DFT results

formula	symmetry	system	functional	remark	result	experiment
Mo1 Se8 W3	Imm2	(010) plane strained biaxially by +1.6%, remaining dimensions unchanged	GFN1-xTB (tight binding)	-	energy relative to the unstrained cell 5.712 meV/atom; mean in-plane stress, positive in tension 2.904 GPa	-
Mg1 Mn1 O2	Cm	-	PBE	-	largest spin moment on one atom 4.216 μB	-
As2Pb2O7	Fd-3m	-	r2SCAN	-	density 8.203 g/cm³; mean distance to the nearest neighbour 2.017 Å; lattice constant a 10.31 Å; mean distance from the As site to its 6 nearest neighbours 1.937 Å	As2Pb2O7 (phase not stated): density = 6.85 g/cm³ (288 K, specific gravity 15/15 C)
Hf3 N8 Si3	R-3m	-	rev-vdW-DF2	-	volume 10.8 Å³/atom	-
In2Ga3BSb6	Pmm2	-	PET-OMat-S (machine-learned potential)	-	volume 29.7 Å³/atom	-
Sb1 Sn3	Pmmm	-	LDA	-	density of states within about 0.2 eV of the Fermi level 0.530 states/eV per atom	-
Sb2 Se5	P21/c	-	PBEsol	-	density 5.285 g/cm³; mean distance to the nearest neighbour 2.477 Å; lattice constant a 13.15 Å; lattice constant b 5.191 Å; lattice constant c 11.87 Å; β of the conventional cell 97.79 °	-
Mg3 Se1 Te2	P3m1	-	PBEsol	-	volume 30.8 Å³/atom	-
Hg1 Te2 Zn1	R3m	-	PBE	-	lattice constant a 4.536 Å; lattice constant c 22.28 Å; density 6.540 g/cm³; mean distance to the nearest neighbour 2.732 Å; shortest distance from Hg to its first shell of neighbours 2.839 Å; longest distance from Hg to its first shell of neighbours 2.853 Å	-
As2 Hf1 Mg1	I-42d	-	PET-OMat-S (machine-learned potential)	without LO-TO splitting	highest zone-center phonon 241 cm-1	-
Ag1 Al1	R-3m	-	EAM (force field)	doubtful: it relaxed to a cell whose proportions differ from the given one's by over 8%	volume 16.6 Å³/atom	-
RePdAs	P-62m	-	PBE	-	theoretical band gap 0.00 eV	-
Mg3 O4 Zn1	Imm2	uniaxial strain ∥ [100]: -2%	PBE	-	hole mass (harmonic mean over directions) 2.040 m_e; energy relative to the unstrained cell 1.521 meV/atom; uniaxial stress, positive in tension -2.060 GPa	-
MnP-type ZrTe	Pnma	uniaxial strain ∥ [100]: +1%	PBE	-	volume 24.6 Å³/atom	unstrained ZrTe (Pnma): volume = 24.20 Å³/atom (293 K, diffraction)
CdI2-type SnSe2	-	+3% [1-100]/[11-20] shear strain	PBE+D3(BJ)	-	mean distance to the nearest neighbour 2.712 Å; shortest distance from Se to its first shell of neighbours 2.712 Å; longest distance from Se to its first shell of neighbours 2.751 Å	-
Au2BiInO4	P-3m1	-	MACE-MPA-0 (machine-learned potential)	-	lowest optical phonon at the zone centre (negative if imaginary) 32.49 cm⁻¹	-
BaSr2Nb3O9	P-3m1	-	SevenNet-0 (machine-learned potential)	-	shear modulus (Hill average) 70.23 GPa; Young's modulus (Hill average) 185.3 GPa; elastic constant C11 261.1 GPa; elastic constant C12 118.8 GPa; elastic constant C13 133.3 GPa; elastic constant C33 242.6 GPa	-
B20 CoSi	P213	biaxially strained by -4.5% in the (001) plane	LDA	without LO-TO splitting	highest zone-center phonon 519 cm-1	unstrained CoSi (B20 cubic, P213): highest zone-centre phonon = 423.4 cm⁻¹ (single crystal, 40 K, inelastic neutron scattering)
Tl2SnSe3	P-1	-	HSE06@PBE	-	theoretical band gap 1.13 eV	Tl2SnSe3 (Pnma): band gap = 1.3 eV
Nb1 Si6 Ta2	C222	-	PET-OMAD-S (machine-learned potential)	-	volume 14.3 Å³/atom	-
SnGeSi4N8	Pm	+1.5% biaxial strain in the (001) plane	PET-MAD-S 1.6 (machine-learned potential)	-	volume 11.9 Å³/atom	-
M'-YTaO4	P2/c	-1.6% biaxial strain in the (001) plane	PBE	-	electron effective mass 1.86 m_e	-
TlI	-	sheet	PBE	-	lowest optical phonon at the zone centre (negative if imaginary) 18.45 cm⁻¹	-
Al1 Ga2 In1 Sb4	Pm	-	PBE	-	volume 31.5 Å³/atom	-